Calculated properties

- Cs2SiTeO6 (No. 163): r²SCAN+rVV10 bulk modulus K 35 GPa
- MgVCo2 (No. 225): DFT (r2SCAN) magnetization M 0.00 μB/atom
- rhombohedral CrCl3 (No. 148): r²SCAN+U+rVV10 fit to orders magnon bandwidth W from a fit to the energies of magnetic configurations 20 meV, Weiss temperature θ from a fit to spin-configuration energies 63 K, spin stiffness D (fit to magnetic orderings) 19 meV Å²; vs experimental value: highest magnon energy 8 meV (at 5 K, by inelastic neutron scattering, on a single crystal); CrCl3 (phase not stated): Curie-Weiss temperature 32.5 K (fit to data between 136 and 288 K, magnetic susceptibility)
- Na2BeF4 (No. 164): G0W0 from r²SCAN lowest direct Eg^QP (G0W0 from r2SCAN) 12.12 eV, minimum direct gap minus fundamental gap from G0W0 on top of r2SCAN 0.03 eV